First-principles data

- lutetium(III) oxide (space group Ia-3): BLYP formation energy -3.69 eV per atom; vs experiment: formation enthalpy = -1900 kJ/mol
- m-lanthanum orthovanadate, at the r2SCAN geometry: HSE06 calculated band gap 5.15 eV; vs experiment: optical gap = 3.4 eV (roughly, from a Tauc plot that assumes an indirect gap, at room temperature, by diffuse reflectance, on a polycrystal)
- C15 LuRh2 (space group Fd-3m): LDA a-axis length 7.304 Å; vs experiment: a = 7.412 Å (C15 Cu2Mg type)
- antifluorite potassium monoxide (space group Fm-3m): AM05 a-axis length 6.394 Å; vs experiment: a = 6.436 Å (anti-fluorite, 298 K)
- AsBrHg3S4 (space group P63mc), at the r2SCAN geometry: G₀W₀@HSE06 calculated band gap 2.89 eV; vs experiment: band gap = 2.43 eV (optical absorption)
- Ba2HgS5 (space group Pnma), on the r2SCAN+rVV10 structure: LC-ωPBE calculated direct band gap 7.73 eV
- K3Ta2AsSe11 (space group Cc): revPBE+D3 formation energy -0.70 eV per atom
- SiS2-type beryllium dibromide: optB86b-vdW formation energy -1.03 eV per atom; vs experiment: formation enthalpy = -355.6 kJ/mol (298 K)
- rock-salt strontium monotelluride, at the r2SCAN+rVV10 geometry: TASK calculated direct band gap 3.84 eV; vs experiment: smallest direct gap = 3.6 eV (optical spectroscopy)
- rutile magnesium difluoride: PBE0 ε(0) 5.3; vs experiment: static permittivity = 5.5
- Cu3K3S7Th2 (space group Cmcm): PBE0 atomic volume 24.0 A^3/atom; vs experiment: Cu3K3S7Th2 (Pbcn): volume = 23.32 Å³/atom (273 K, diffraction)
- Ba3Dy2P4S16 (space group Pbcn), at the r2SCAN geometry: B3LYP (remark: 4f levels left out) calculated band gap 3.79 eV
- hcp rhenium (space group P63/mmc): PBEsol atomic volume 14.6 A^3/atom; vs experiment: volume = 14.71 Å³/atom (diffraction)
- spinel MnFe2O4 (space group Fd-3m): r2SCAN0 isotropic modulus of rigidity 70.9 GPa, Young's modulus (isotropic average) 189 GPa, ν (polycrystalline) 0.332, C11 248 GPa, C12 157 GPa, C13 157 GPa
- VMoO5 (space group P4/n): B3LYP site-resolved spin magnetic moment of V 0.65 μB; vs experiment: ordered moment = 0.41 μB (for V, 2 K, neutron powder diffraction)
- pyrochlore yttrium dititanate: HSE06 atomic volume 11.6 A^3/atom; vs experiment: volume = 11.70 Å³/atom (293 K, diffraction)
- tolbachite (CuCl2) (space group C2/m): vdW-DF-cx (remark: in its own antiferromagnetic order) total magnetic moment per atom 0.00 μB per atom
- Sn3Zr5 (space group P63/mcm): r2SCAN0 a-axis length 8.487 Å, c-axis length 5.768 Å; vs experiment: a = 8.461 Å (Mn5Si3 type)
- Rb3Ta2AsS11 (space group Cc), on the r2SCAN+rVV10 structure: TASK calculated direct band gap 2.55 eV; vs experiment: optical gap = 2.21 eV (powder, electronic absorption spectroscopy)
- CsCl-type caesium bromide: r2SCAN+rVV10 atomic volume 38.7 A^3/atom
- D03-ordered triiron aluminide: PBE0 atomic volume 12.9 A^3/atom
- Cs2AgSbCl6 double perovskite (space group Fm-3m): RPBE atomic volume 34.8 A^3/atom; vs experiment: volume = 30.32 Å³/atom (213 K, diffraction)
- hcp cadmium metal: rev-vdW-DF2 C33 47.7 GPa, C44 12.9 GPa, C66 21.1 GPa; vs experiment: C33 = 51.1 GPa (hcp, single crystal, 298 K), C44 = 18.5 GPa (hexagonal, single crystal, 293 K, isothermal), C66 = 37.4 GPa (hcp, single crystal, 298 K)
- AsCNb2 MAX phase: MS2 (remark: without LO-TO splitting) highest Γ-point phonon frequency 625 cm⁻¹